Calculated properties

In the lab, MnCaO3 (Pnma) shows an ordered moment of 2.6 μB (for Mn). Within r2SCAN, orthorhombic MnCaO3 is found to have a maximum local magnetic moment of 2.41 μB, a magnetic polarization J of 0.00 T and an energy by which FM order is favored over the best competing order of -39 meV per magnetic atom. Experimentally, WCoSr2O6 (P21/c) has an ordered moment of 2.35 μB (powder, for Co, 4 K, neutron diffraction). WCoSr2O6 [C2/m] was studied in r2SCAN+U, where its maximum local magnetic moment equals 2.62 μB, its magnetic polarization J equals 0.00 T and its energy by which FM order is favored over the best competing order equals -9 meV per magnetic atom. IrIn2O6 [P4_2/mnm] was studied in r2SCAN, where its maximum local magnetic moment equals 0.38 μB, its magnetic polarization J equals 0.00 T and its energy by which FM order is favored over the best competing order equals -18 meV per magnetic atom. PaCF [C2/m] was studied in r2SCAN, where its maximum local magnetic moment equals 0.43 μB, its magnetic polarization J equals 0.00 T and its energy by which FM order is favored over the best competing order equals -31 meV per magnetic atom. Experiment gives V2O3 (monoclinic) an ordered moment of 1.2 μB (for V, low-temperature phase). V2O3 [Ibca] was studied in r2SCAN+U (remark: the magnetic order is undecided), where its maximum local magnetic moment equals 1.54 μB, its magnetic polarization J equals 0.00 T and its energy by which FM order is favored over the best competing order equals -3 meV per magnetic atom. FeMn7 [Im-3m] was studied in r2SCAN, where its maximum local magnetic moment equals 3.61 μB, its magnetic polarization J equals 0.52 T and its spin polarization ratio at the Fermi energy (absolute value) equals 32 %. Within r2SCAN, Co2Fe2MnTi3 [R-3m] is found to have a maximum local magnetic moment of 3.31 μB, a magnetic polarization J of 0.60 T, a spin polarization ratio at the Fermi energy (absolute value) of 55 % and an energy by which FM order is favored over the best competing order of 24 meV per magnetic atom. AlFe3Er2 [R-3m] was studied in r2SCAN (remark: 4f moments left out), where its maximum local magnetic moment equals 2.51 μB, its magnetic polarization J equals 0.00 T, its spin polarization ratio at the Fermi energy (absolute value) equals 0.00 % and its energy by which FM order is favored over the best competing order equals -84 meV per magnetic atom. Within r2SCAN+U, NaMnVO4 [Pnma] is found to have a maximum local magnetic moment of 4.13 μB, a magnetic polarization J of 0.00 T and an energy by which FM order is favored over the best competing order of -5 meV per magnetic atom. Within r2SCAN+U, VMg2SbO6 [R3] is found to have a maximum local magnetic moment of 1.53 μB, a magnetic polarization J of 0.00 T and an energy by which FM order is favored over the best competing order of -2 meV per magnetic atom. Measurements on CoO (Fm-3m) find an ordered moment of 3.8 μB (rock salt, for Co). rock-salt CoO [Fm-3m] was studied in r2SCAN, where its maximum local magnetic moment equals 2.51 μB and its magnetic polarization J equals 0.00 T. FeCoB2 [P21/m] was studied in r2SCAN, where its maximum local magnetic moment equals 1.88 μB, its magnetic polarization J equals 0.00 T, its spin polarization ratio at the Fermi energy (absolute value) equals 0.00 % and its energy by which FM order is favored over the best competing order equals -46 meV per magnetic atom. Cr2C [P-31m] was studied in r2SCAN, where its maximum local magnetic moment equals 1.79 μB, its magnetic polarization J equals 0.00 T, its spin polarization ratio at the Fermi energy (absolute value) equals 0.00 % and its energy by which FM order is favored over the best competing order equals -104 meV per magnetic atom. Within r2SCAN, Fe3Al2Ge [P-3m1] is found to have a maximum local magnetic moment of 1.97 μB, a magnetic polarization J of 0.00 T and a spin polarization ratio at the Fermi energy (absolute value) of 0.00 %. Ga2Y4O [P2_1/m] was studied in r2SCAN (remark: the magnetic order is undecided), where its maximum local magnetic moment equals 0.06 μB, its magnetic polarization J equals 0.02 T and its spin polarization ratio at the Fermi energy (absolute value) equals 24 %. Within r2SCAN+U+rVV10, VB2O4 [C2/c] is found to have a maximum local magnetic moment of 2.17 μB, a magnetic polarization J of 0.00 T and an energy by which FM order is favored over the best competing order of -246 meV per magnetic atom. Mn17Fe12 [I-43m] was studied in r2SCAN, where its maximum local magnetic moment equals 3.74 μB, its magnetic polarization J equals 0.18 T and its spin polarization ratio at the Fermi energy (absolute value) equals 5 %. Ir3Pu4Li [I4/mcm] was studied in r2SCAN (remark: the magnetic order is undecided), where its maximum local magnetic moment equals 4.69 μB, its magnetic polarization J equals 0.00 T, its spin polarization ratio at the Fermi energy (absolute value) equals 0.00 % and its energy by which FM order is favored over the best competing order equals -2 meV per magnetic atom. LaCr3(BO3)4 [R32] was studied in r2SCAN+U (remark: the magnetic order is undecided), where its maximum local magnetic moment equals 2.43 μB, its magnetic polarization J equals 0.52 T and its energy by which FM order is favored over the best competing order equals 0.0 meV per magnetic atom. As measured, Co3O4 (Fd-3m) has an ordered moment of 3.26 μB (spinel, for Co, 4.2 K, Co2+ on tetrahedral A sites). Within r2SCAN, Co3O4 [Fd-3m] is found to have a maximum local magnetic moment of 2.34 μB, a magnetic polarization J of 0.00 T and an energy by which FM order is favored over the best competing order of -22 meV per magnetic atom. Within r2SCAN, GaNi3Ta2 [P6_3/mmc] is found to have a maximum local magnetic moment of 0.46 μB, a magnetic polarization J of 0.37 T, a spin polarization ratio at the Fermi energy (absolute value) of 57 % and an energy by which FM order is favored over the best competing order of 11 meV per magnetic atom. Within r2SCAN+U, Sr8Fe8O23 [I4/mmm] (remark: the magnetic order is undecided) is found to have a maximum local magnetic moment of 3.71 μB, a magnetic polarization J of 0.66 T and a spin polarization ratio at the Fermi energy (absolute value) of 100 %. Within r2SCAN, VLi3Cl6 [C2] (remark: the magnetic order is undecided) is found to have a maximum local magnetic moment of 1.74 μB, a magnetic polarization J of 0.12 T and an energy by which FM order is favored over the best competing order of 0.0 meV per magnetic atom. Bi2CoY6 [P-62m] was studied in r2SCAN, where its maximum local magnetic moment equals 1.34 μB, its magnetic polarization J equals 0.16 T, its spin polarization ratio at the Fermi energy (absolute value) equals 35 % and its energy by which FM order is favored over the best competing order equals 21 meV per magnetic atom.